First-principles data

Task: estimate the PET-OMat-S (machine-learned potential) result for Al$_{2}$AsBi (P3m1, #156) (remark: without LO-TO splitting).
Answer: highest-frequency Γ mode without LO–TO splitting 329 cm⁻¹

Task: estimate the PBE+U result for VMnBiO$_{6}$ (P4$_{2}$nm, #102).
Answer: formation energy per atom -1.87 eV per atom

Task: estimate the PBE+D3(BJ) result for ordered Hf$_{0.5}$Zr$_{0.5}$S$_{2}$ (P-3m1, #164).
Answer: computed E$_{g}$^dir 1.411 eV

Q: What does r2SCAN give for Cu$_{4}$Nb$_{2}$TiTa (P4mm, #99) (pressurized to 8 GPa)?
A: The length of lattice vector a is 3.138 Å, the c-axis lattice parameter is 11.56 Å, the volumetric mass density is 9.758 g/cm^3, the ⟨d$_{NN}$⟩ is 2.580 Å, the shortest Cu–X distance (X in the first shell) is 2.524 Å and the longest Cu–X distance (X = first-shell neighbor) is 2.673 Å.

Q: What does PBE give for Zr$_{2}$PbSnO$_{6}$ (P4/mmm, #123)?
A: The volumetric mass density is 6.868 g/cm^3, the ⟨d$_{NN}$⟩ is 2.261 Å, the length of lattice vector a is 4.180 Å, the c-axis lattice parameter is 8.361 Å and the average nearest-neighbor distance at the 12-coordinate Sn site is 2.951 Å.

Task: estimate the PBE0@PBE result for strontium magnesium fluoride (Cmc2$_{1}$, #36).
Answer: computed E$_{g}$^dir 9.706 eV

Task: estimate the PBE result for NiCo$_{2}$Cu$_{3}$ (P4/mmm, #123).
Answer: net magnetization 0.60 μB/atom

Task: estimate the PBEsol result for a sheet of SnSiS2Se2 (+3% biaxial strain in its plane) (remark: doubtful: the gap is so narrow that the bands may be inverted).
Answer: hole effective mass (harmonic mean over directions) 0.451 m_0

Q: What does MEAM (force field) give for Fe13Mn3 (P4/mmm) (-0.75% biaxial strain in the (001) plane)?
A: The E$_{strain}$ is 0.857 meV atom⁻¹ and the mean in-plane stress (negative in compression) is -1.539 GPa.

Task: estimate the PBE result for Rb2S (Pnma).
Answer: computed E$_{gap}$ 2.16 eV

Task: estimate the PBEsol result for ordered BaHf$_{0.5}$Zr$_{0.5}$N$_{2}$ (P4mm, #99).
Answer: formation energy per atom -1.45 eV per atom

Q: What does PET-OMat-S (machine-learned potential) give for ordered PdGa$_{0.5}$Al$_{1.5}$ (Fmm2, #42)?
A: The compression modulus is 97 GPa.

Q: What does Stillinger-Weber (force field) give for ordered HgS$_{0.8}$Se$_{0.2}$ (Cm, #8)?
A: The lowest zone-center optical phonon frequency (negative if imaginary) is 53.09 cm⁻¹.

Q: What does PBE+SOC give for W2GeSi3 (Amm2) (+3% biaxial strain in the (100) plane, other dimensions held)?
A: The electronic density of states near the Fermi level (within about 0.2 eV) is 0.159 states/eV per atom.

Task: estimate the PBEsol+SOC result for antifluorite Na2Se (Fm-3m) (+2% biaxial strain in the (110) plane).
Answer: hole effective mass (harmonic mean over directions) 0.704 m_0

Q: What does LDA (VWN) give for Ga$_{3}$N$_{2}$As (I-4m2, #119)?
A: The electronic density of states near the Fermi level (within about 0.2 eV) is 0.102 states/eV per atom.

Task: estimate the SevenNet-l3i5 (machine-learned potential) result for ordered LuGa$_{0.5}$Al$_{0.5}$O$_{3}$ (R3, #146).
Answer: compression modulus 177 GPa

Task: estimate the LDA (VWN) result for bismuth phosphide (P6$_{3}$mc, #186) (remark: doubtful: it includes the strain energy of another functional's geometry).
Answer: ΔE (vs. R3m phase) 193.7 meV atom⁻¹

Task: estimate the PBEsol result for wurtzite-derived zinc silicon nitride (+0.75% strain applied along the [100] axis).
Answer: effective mass of electrons 0.33 m_0

Task: estimate the GW (G0W0 from PBE) result for wurtzite gallium(III) arsenide (pressurized to 0.5 GPa).
Answer: computed E$_{g}$^dir 0.880 eV
Measurements on GaAs (F-43m) at ambient pressure find a band gap of 1.4 eV (300 K).

Task: estimate the MACE-MPA-0 (machine-learned potential) result for NaBiTeSe (P3m1) (P3m1 order with 17% unlike pairs).
Answer: V/N 38.3 Å³ per atom

Q: What does rev-vdW-DF2 give for TaW2ReS8 (P2/m)?
A: The formation energy per atom is -0.72 eV per atom.

Q: What does PBEsol give for ordered CsPbCl$_{1.5}$Br$_{1.5}$ (Pmmm, #47)?
A: The computed E$_{g}$^dir is 1.424 eV.
In the lab, CsPbCl1.5Br1.5 (alloy, Pnma) shows a band gap of 2.72 eV.

Q: What does PBEsol give for ordered In$_{0.5}$Al$_{0.5}$N (P3m1, #156) (remark: without LO-TO splitting)?
A: The highest-frequency Γ mode without LO–TO splitting is 707 cm⁻¹.

Task: estimate the PBEsol result for rock salt strontium telluride (Fm-3m, #225).
Answer: orientationally averaged electronic relative permittivity ε$_{r}$,∞ 6.234

Task: estimate the r2SCAN result for ordered Si$_{0.5}$Ge$_{0.25}$Sn$_{0.25}$ (P3m1, #156).
Answer: length of lattice vector a 4.034 Å, c-axis lattice parameter 13.56 Å, volumetric mass density 4.301 g/cm^3, ⟨d$_{NN}$⟩ 2.464 Å, shortest Sn–X distance (X in the first shell) 2.572 Å and longest Sn–X distance (X = first-shell neighbor) 2.702 Å

Q: What does PBE give for RuIrPtNi (Pmmm)?
A: The V/N is 13.8 Å³ per atom.

Q: What does PBE+D3(BJ) give for ilmenite CdSnO3 (R-3)?
A: The computed E$_{gap}$ is 1.13 eV.
Measurements on it find a band gap of 3.07 eV (ilmenite).

Task: estimate the MACE-MPA-0 (machine-learned potential) result for Mo$_{3}$W$_{2}$TaC$_{6}$ (P3m1, #156).
Answer: formation energy per atom -0.13 eV per atom

Q: What does rev-vdW-DF2 give for hexagonal boron nitride (sheared by +1.12% between the [11-20] and [1-100] axes)?
A: The computed E$_{gap}$ is 3.48 eV.
In the lab, unstrained BN (hexagonal, P63/mmc) shows a band gap of 6.5 eV (approximate value).

Task: estimate the PBE+D3(BJ) result for Mg$_{2}$Sn$_{3}$CdO$_{6}$ (P4mm, #99).
Answer: computed E$_{gap}$ 0.61 eV

Q: What does GFN1-xTB (tight binding) give for MoSSe (P-6m2) (+1.5% biaxial strain in the (0001) plane) (remark: doubtful: it relaxed to a cell whose proportions differ from the given one's by over 8%; without LO-TO splitting)?
A: The highest-frequency Γ mode without LO–TO splitting is 381 cm⁻¹.
In the lab, MoSSe (Janus 2H-type monolayer, P3m1) shows a highest zone-centre phonon of 444 cm⁻¹ (monolayer, 10 K, Raman).